Calculated properties

Cd6S3SeTe2 (P3m1, trigonal) by PET-OMat-S (machine-learned potential) → incompressibility 44 GPa
AlB3Sb4 (P-43m, cubic) by DFT (PBEsol) → average volume per atom 20.7 Å^3/atom
NbTa2N3 (P-62m, hexagonal), at 4 GPa by DFT (PBE) → DOS at the Fermi level 0.121 states/eV per atom
CdSnSi2O7 (C2) by DFT (r2SCAN) → calculated band gap E_g 3.19 eV
Ni4Pt3Fe5 (Pm, monoclinic), +2.4% biaxial strain in the (001) plane by DFT (r2SCAN) → calculated band gap E_g 0.00 eV
GaB3N2P2 (P3m1, trigonal) by GFN1-xTB (tight binding) → mean density of states in a window of roughly ±0.2 eV centred on E_F 0.194 states/eV per atom
2H-MoSSe by HSE06@PBE → calculated band gap E_g 1.25 eV; vs expt.: MoSSe (P3m1): optical gap 1.78 eV (film, 1 layer, 0 K, photoluminescence of the neutral exciton)
ordered RbCl0.8I0.2 (P4/mmm, tetragonal) by DFT (PBE) → softest optical mode frequency at q = 0 (negative if unstable) -29.82 cm⁻¹